First-principles data

| Formula | Space group | Case | lab value | Method | Remark | Result |
|---|---|---|---|---|---|---|
| cubic FeBiBa2O6 | Fm-3m | - | - | r2SCAN+U | - | average volume per atom 14.1 Å^3/atom |
| trigonal CuCd4O4H3Cl4 | P3m1 | - | - | DD-RSH-CAM with spin-orbit coupling | - | computed band gap 3.57 eV |
| hexagonal TiU | P6/mmm | (0001) surface plane | - | r2SCAN | - | surface energy per unit area 2.21 J/m^2 |
| tetragonal ScTi14FeC15H | I-4m2 | - | - | PBEsol | - | K_0 249 GPa |
| monoclinic Ga3LuO6 | P2_1/c | - | - | r2SCAN | - | enthalpy of formation -2.49 eV atom⁻¹ |
| tetragonal CuMgAs | P4/nmm | - | - | r2SCAN | - | density 5.50 g/cm³; energy above the convex hull of competing phases 22 meV/atom; cohesive energy of the solid 3.25 eV atom⁻¹ |
| tetragonal SnHf2O2 | I4/mmm | (103) surface plane | - | r2SCAN | - | surface energy per unit area 1.06 J/m^2 |
| monoclinic Rh2MgCu3O6 | C2/m | - | - | r2SCAN | - | K_0 157 GPa |
| rhombohedral AlGeBi | R-3m | - | - | r2SCAN+rVV10 | - | enthalpy of formation 0.19 eV atom⁻¹ |
| tetragonal ZnRhTa | P4/nmm | - | - | r2SCAN | - | magnetization M 0.00 μB/atom |
| tetragonal TiThRbS4 | P4/nmm | (001) surface plane | - | r2SCAN | - | work function Φ 3.05 eV |
| CaAgCuCl4 | P4122 | - | - | r2SCAN | - | average volume per atom 23.3 Å^3/atom |
| chalcopyrite magnesium silicon arsenide | - | - | band gap 1.83 eV | HSE06 | - | computed band gap 1.78 eV |
| rhombohedral Fe2AgLaO6 | R32 | - | - | r2SCAN | - | density 6.86 g/cm³; energy above the convex hull of competing phases 49 meV/atom; cohesive energy of the solid 5.13 eV atom⁻¹; DOS at the Fermi level 0.17 per eV per atom |
| monoclinic ScYF6 | P2_1/m | - | - | r2SCAN | - | average volume per atom 11.4 Å^3/atom |
| monoclinic NbSnSe4 | C2/m | - | - | r2SCAN+rVV10 | - | average volume per atom 22.9 Å^3/atom |
| orthorhombic PbPdNd2 | Pnma | - | - | r2SCAN | - | enthalpy of formation -0.78 eV atom⁻¹ |
| Ni2ZrO4 | P41 | - | - | r2SCAN+U | - | largest site-resolved magnetic moment 1.67 μ_B; volume magnetization μ_0M 0.00 T; energetic preference for ferromagnetism over the lowest-lying alternative ordering -12 meV per magnetic atom |
| rhombohedral RuCo3Lu4O14 | R-3m | - | - | r2SCAN+U | - | magnetization M 0.00 μB/atom |
| orthorhombic Co3Si | Cmcm | (221) surface plane | - | r2SCAN | - | work function Φ 4.95 eV |
| cubic CrTe2 (chromium ditelluride) | Pa-3 | - | - | r2SCAN | - | modulus of rigidity (G) 31 GPa; modulus of elasticity 77 GPa |
| rhombohedral SnAg6F12 | R-3 | (21-31) surface plane | - | r2SCAN | - | work function Φ 6.61 eV |
| Mn2WN3 | Cm | (100) surface | - | r2SCAN | perhaps lowered by a distortion | surface energy per unit area 1.20 J/m^2 |
| Mn3RuGaSb5 | P3m1 | - | - | r2SCAN+rVV10 | - | enthalpy of formation -0.19 eV atom⁻¹ |
| monoclinic WTiO4 | P2/c | - | - | r2SCAN | - | average volume per atom 10.6 Å^3/atom |
| orthorhombic Co3V5Y | Pmm2 | - | - | r2SCAN | the magnetic order is undecided | magnetization M 0.10 μB/atom |
| orthorhombic AuY4Te3 | Cmmm | - | - | r2SCAN+rVV10 | - | magnetization M 0.00 μB/atom |
| LTO lanthanum cuprate | - | - | - | r2SCAN+U | - | enthalpy of formation -2.92 eV atom⁻¹ |
| orthorhombic WZrNiN4 | Pnma | - | - | r2SCAN | - | computed direct band gap 0.92 eV |
| tetragonal TaCoO4 | I4_1md | - | - | r2SCAN+U | - | enthalpy of formation -2.30 eV atom⁻¹ |
| trigonal AlF (aluminum monofluoride) | P3 | - | - | r2SCAN | - | density 2.86 g/cm³; energy above the convex hull of competing phases 71 meV/atom; cohesive energy of the solid 4.74 eV atom⁻¹; DOS at the Fermi level 0.13 per eV per atom |
| MnAuSb | F-43m | - | - | r2SCAN+rVV10 | - | density 9.54 g/cm³; cohesive energy of the solid 3.53 eV atom⁻¹; DOS at the Fermi level 0.06 per eV per atom |